Within GGA-PBEsol, W2NbCrN4 in P3m1 (under biaxial strain of +1% in the (0001) plane) is found to have an atomic volume of 9.8 Å3/atom. NiPt in Pm-3m was studied in SevenNet-0 (machine-learned potential), where its atomic volume equals 13.3 Å3/atom. WMoO6 in Cmm2 (under uniaxial strain of +1.5% in the [010] direction) was studied in GGA-PBE, where its atomic volume equals 14.5 Å3/atom. PtNi3SiGe3 in Pm was studied in vdW-DF2, where its atomic volume equals 16.1 Å3/atom. Within GGA-PBEsol, InAl3O6 in Cm is found to have an atomic volume of 10.7 Å3/atom. In the lab, IrO2 (P42/mnm) shows a volume of 10.68 Å³/atom (diffraction). IrO2 in Pa-3 was studied in GGA-PBE, where its atomic volume equals 10.0 Å3/atom. Ti4Si3Ge in Pmmm was studied in PET-OMat-S (machine-learned potential), where its atomic volume equals 15.0 Å3/atom. Within GGA-PBEsol, Hf2NbTi2C5 in Imm2 (under biaxial strain of -1% in the (001) plane) is found to have an atomic volume of 10.9 Å3/atom. Experimentally, unstrained ZnS (8-layer polytype, P63mc) has a volume of 19.71 Å³/atom (diffraction). Within PET-OMat-S (machine-learned potential), 6H-ZnS in P63mc (-1.6% biaxial strain in the (0001) plane) is found to have an atomic volume of 19.7 Å3/atom. Measurements on unstrained KSrCO3F (P-6m2) find a volume of 16.07 Å³/atom (293 K, diffraction). KSrCO3F in P-6m2 (+1% biaxial strain in the (0001) plane) was studied in GGA-PBEsol, where its atomic volume equals 16.1 Å3/atom. Cd2SeTe in R-3m was studied in PET-OMAD-S (machine-learned potential), where its atomic volume equals 24.6 Å3/atom. In the lab, unstrained MnSe (P63mc) shows a volume of 24.70 Å³/atom (diffraction). NiAs-type MnSe in P63/mmc (-2% biaxial strain in the (0001) plane) was studied in PET-OMat-S (machine-learned potential), where its atomic volume equals 18.3 Å3/atom. Within SevenNet-l3i5 (machine-learned potential), BiRuO3 in R3c (under uniaxial strain of +0.75% in the [0001] direction) is found to have an atomic volume of 12.8 Å3/atom. WTiO4 in I-4m2 (under biaxial strain of -1% in the (001) plane) was studied in GGA-PBE, where its atomic volume equals 11.0 Å3/atom. Experiment gives Cu3NbS4 (P-43m) a volume of 20.80 Å³/atom (294 K, diffraction). Within LDA, sulvanite Cu3NbS4 is found to have an atomic volume of 19.4 Å3/atom. Within PET-OMAD-S (machine-learned potential), BaAg2Se2 in I4/mmm is found to have an atomic volume of 23.9 Å3/atom.